First-principles data

* MgZn5S4Se2 in P3m1, no. 156, at 2 GPa: PET-OMat-S (machine-learned potential) average volume per atom 21.1 Å3/atom
* Hf3Te2 in I4/mmm, no. 139, +0.75% uniaxial strain along [100]: HSE06+D3(BJ) density of electronic states g(E) within roughly 0.2 eV on either side of the Fermi level 0.303 states/eV per atom
* Cu2HgSnSeS2Te in Cm, no. 8: HSE06 E_form -0.35 eV per atom
* L12 CrPt3, +1.5% biaxial strain in the (110) plane: r2SCAN magnetic moment per atom 0.74 Bohr magnetons per atom; vs expt.: unstrained CrPt3 (Cu3Au type, Pm-3m): saturation moment per atom = 0.545 μB (0 K, ordered state)
* InTe in Fm-3m, no. 225, +2% uniaxial strain along [110]: r2SCAN density of electronic states g(E) within roughly 0.2 eV on either side of the Fermi level 0.478 states/eV per atom, average v_F 9.403 10⁵ m/s, ΔE vs. the undeformed cell 1.535 meV atom⁻¹, uniaxial stress (tension positive) 0.756 GPa
* Tl4SnSe8 in R3m, -1.5% uniaxial strain along [0001]: SCAN+rVV10 average volume per atom 28.5 Å3/atom
* ordered Mg0.25Cd0.25Hg0.5S in Pmm2, no. 25: r2SCAN reciprocal of the direction-averaged inverse hole effective mass 0.322 m0, G_H 16.62 GPa, E_Hill 45.60 GPa, Poisson's ratio from the Hill-averaged bulk and shear moduli 0.372, longitudinal sound velocity v_l (polycrystalline) 3.842 km s⁻¹
* BaB2PbO6 in R-3, no. 148: HSE06 lattice parameter a 5.099 Å, lattice parameter c 18.16 Å, ρ_calc 5.629 g/cc, ⟨d_NN⟩ 1.587 Å
* rock-salt HgS in Fm-3m: r2SCAN average volume per atom 21.1 Å3/atom; vs expt.: HgS (F-43m): volume = 25.05 Å³/atom (diffraction)
* Cu2In2SiGeSe8 in C2: LDA (remark: doubtful: it includes the strain energy of another functional's geometry) E_form -0.35 eV per atom
* CsNaPdSi2 in P-6m2: r2SCAN lowest zone-center optical phonon frequency (negative if imaginary) 36.77 1/cm
* Ga3Ge2 in R-3m, no. 166, on the lattice of Ga3Sn2: PBEsol density of electronic states g(E) within roughly 0.2 eV on either side of the Fermi level 0.510 states/eV per atom